Compound & Space group & System & Method & Remark & Result & experiment \\
\hline
Mo4 Nb2 Ta1 Ti1 & R-3m & - & DFT-PBEsol & without LO-TO splitting & maximum zone-center phonon frequency (no LO-TO splitting) 267 cm⁻¹ & - \\
TlInPd2F6 & Fm-3m & - & hybrid DFT (HSE06) & - & ΔHf -1.34 eV per atom & - \\
Ba1 Ni1 Sb2 V1 & I-4m2 & - & DFT (LDA) & - & net spin moment 0.21 Bohr magnetons per atom & - \\
Be2 O1 Te1 & Cm & - & hybrid DFT (HSE06) & - & theoretical E_gap 2.89 eV & - \\
Mo3 Ni2 & C2/m & - & rev-vdW-DF2 & - & density of electronic states g(E) within roughly 0.2 eV on either side of the Fermi level 0.515 states/eV per atom & - \\
Ge1 Pd1 & P4/nmm & - & r²SCAN+rVV10 & - & ΔHf -0.38 eV per atom & - \\
Ge3 La2 Ni4 Zn1 & P-4m2 & in the La2Rh4ZnGe3 lattice & DFT (r2SCAN) & - & mean NN distance 2.636 angstrom; mean radius of the first coordination shell around the nickel site 2.490 angstrom & - \\
Cu1 Pt2 Zn1 & I4/mmm & - & DFT (r2SCAN) & - & ΔHf -0.42 eV per atom & - \\
Cu3 O2 Tl1 & P-3m1 & - & TASK & - & theoretical E_gap 0.93 eV & - \\
Al2 Ga1 Zr1 & I4/mmm & at 15 GPa & rVV10 & - & average volume per atom 15.9 Å³ per atom & - \\
spinel CuGa2O4 & Fd-3m & - & DFT (r2SCAN) & - & density of electronic states g(E) within roughly 0.4 eV on either side of the Fermi level 0.422 states/eV per atom; spin polarization near the Fermi level -97.25 %; highest spin magnetic moment among all atomic sites 0.659 μ_B & - \\
Hf2 Ni1 W1 & P4/mmm & - & DFT (r2SCAN) & - & crystal density 14.52 g/cc; mean NN distance 2.806 angstrom; lattice parameter a 3.266 angstrom; c-axis length 6.428 angstrom; average Hf-site bond length (14 nearest neighbors) 3.000 angstrom & - \\
Ti2ZnN & C2/m & - & DFT-PBEsol & - & density of electronic states g(E) within roughly 0.4 eV on either side of the Fermi level 0.594 states/eV per atom & - \\
C4 Cr1 Nb3 & Pm-3m & - & AM05 & - & net spin moment 0.26 Bohr magnetons per atom & - \\
Mo1 Nb2 Ru1 & C2/m & - & DFT (r2SCAN) & - & crystal density 9.830 g/cc; mean NN distance 2.719 angstrom; lattice parameter a 5.559 angstrom; b-axis length 8.806 angstrom; c-axis length 2.821 angstrom; β (conventional cell) 110.5 deg & - \\
Mg3Zn4Se7 & R3 & - & DFT-PBEsol & - & θD from elastic constants 254.4 K & - \\
Pb5 S5 Se1 Sn1 & P3m1 & under biaxial strain of +2.4% in the (0001) plane & DFT (r2SCAN) & - & theoretical E_gap 0.25 eV & - \\
AlAsSiSe & P3m1 & +1% uniaxial strain along [11-20] & r²SCAN+D3(BJ) & without LO-TO splitting & maximum zone-center phonon frequency (no LO-TO splitting) 502 cm⁻¹ & - \\
Cr2 Mo1 N4 V1 & P3m1 & under biaxial strain of +0.8% in the (0001) plane & TM & - & density of electronic states g(E) within roughly 0.2 eV on either side of the Fermi level 0.542 states/eV per atom; strain energy 2.296 meV atom⁻¹; average in-plane stress (tensile positive) 5.474 GPa & - \\
Ge3 Ni1 Pd2 Ti3 & Amm2 & - & DFT (LDA) & - & ΔHf -0.75 eV per atom & - \\
SrSe & P63/mmc & - & PET-OMAD-S (machine-learned potential) & - & average volume per atom 30.1 Å³ per atom & SrSe (Fm-3m): volume 30.23 Å³/atom (diffraction) \\
cubic antiperovskite La3AlN & - & - & DFT (r2SCAN) & - & νH 0.229; aggregate compressional wave velocity VP 4.767 km/s; S-wave velocity of the polycrystalline material 2.826 km/s; θD from elastic constants 312.8 K & - \\
ZnWO4 & P2/c & -1.2% uniaxial strain along [001] & DFT (r2SCAN) & - & εs 17.3 & unstrained ZnWO4 (P2/c): static permittivity 15 (microwave permittivity) \\
Cd4 Ge1 O8 Sn1 & C2/m & under biaxial strain of +0.5% in the (010) plane & HSE12 & - & average volume per atom 13.3 Å³ per atom & - \\